Experimentally, CdTe (F-43m) has a volume of 34.01 Å³/atom (diffraction). Within GGA-PBE, NaCl-type cadmium(II) telluride is found to have a cell volume per atom of 28.8 Å3/atom. InAsNi2O6 in R3 was studied in GGA-PBE, where its net magnetization equals 0.01 Bohr magnetons per atom. Within GGA-PBEsol, tetragonal Pb2AlNbO6 in #123 is found to have a heat of formation of -2.25 eV atom⁻¹. Within GGA-PBE, rhombohedral Mg6WTeO12 in #148 is found to have a theoretical lowest direct bandgap of 3.525 eV. Experiment gives unstrained GaBO3 (R-3c) a volume of 8.53 Å³/atom (100 K, diffraction). Within PET-OMat-S (machine-learned potential), calcite-type gallium orthoborate in #167 (-1.5% biaxial strain in the (0001) plane) is found to have a cell volume per atom of 8.8 Å3/atom. Within rSCAN, InAlPAs in Pmm2 (+1.5% shear strain between [100] and [001]) is found to have a theoretical lowest direct bandgap of 1.537 eV. MgTi2O4 in Fd-3m (+2% biaxial strain in the (001) plane, other dimensions held) was studied in GGA-PBEsol, where its net magnetization equals 0.06 Bohr magnetons per atom. Within GGA-PBE, tetragonal CsGaRe2O6 in #123 is found to have a net magnetization of 0.02 Bohr magnetons per atom. tetragonal Li2TaSbO6 in #83 was studied in MS2, where its electron effective mass m* equals 0.37 m_0. B2 CoGa in #221 was studied in WC (remark: without LO-TO splitting), where its maximum zone-center phonon frequency (no LO-TO splitting) equals 239 cm⁻¹. Experimentally, ZrSiO4 (phase not stated) has a formation enthalpy of -2033.4 kJ/mol (298 K). Within GGA-PBE, tetragonal zirconium(IV) silicate in #115 is found to have a heat of formation of -2.56 eV atom⁻¹. Within GGA-PBEsol, monoclinic Ag2Cu3NiSn2 in #6 is found to have a min. Ag–1NN distance of 2.645 Å and a maximum first-shell bond length around silver of 3.152 Å. tetragonal MgHg2N2 in #140 was studied in DFT-LDA, where its mean density of states in a window of roughly ±0.2 eV centred on E_F equals 0.741 states/eV per atom. rhombohedral CuInO3 in #160 was studied in r2SCAN meta-GGA (remark: doubtful: it includes the strain energy of another functional's geometry), where its heat of formation equals -1.18 eV atom⁻¹. rhombohedral AlGaO3 in #161 (+3.6% biaxial strain in the (0001) plane) was studied in WC, where its harmonic average of the effective mass of holes over crystal directions equals 1.528 m_0. monoclinic Cd2SnSiN4 in #7 was studied in r2SCAN+rVV10, where its theoretical energy band gap equals 0.91 eV. Within GGA-PBEsol, rhombohedral MgZnO2 in #166 (-3% uniaxial strain along [0001], other dimensions held) (remark: without LO-TO splitting) is found to have a maximum zone-center phonon frequency (no LO-TO splitting) of 555 cm⁻¹. Within PBE+D3(BJ), Al3PAs2 in P3m1 (-0.5% biaxial strain in the (0001) plane) is found to have an E_strain of 0.592 meV atom⁻¹ and an average of the two in-plane principal stresses (tension taken as positive) of -0.875 GPa. Within GGA-PBE, trigonal Al6AsSb5 in #156 (on the lattice of Ga6AsSb5) is found to have a theoretical energy band gap of 0.63 eV. Within GGA-PBEsol, hexagonal tin(IV) oxide in #180 is found to have an energy relative to the Fddd phase of 1.07 meV atom⁻¹. Within DFT-LDA, InGa2Al3As6 in Pm is found to have a theoretical energy band gap of 0.77 eV. Within GGA-PBE, monoclinic hafnium zirconate in #7 is found to have a cell volume per atom of 11.4 Å3/atom. Within GGA-PBEsol, orthorhombic Ag2NiSn in #25 (+3% biaxial strain in the (001) plane) is found to have a cell volume per atom of 16.5 Å3/atom. trigonal Hf6O in #163 (+1% biaxial strain in the (0001) plane) was studied in r2SCAN meta-GGA, where its cell volume per atom equals 19.7 Å3/atom.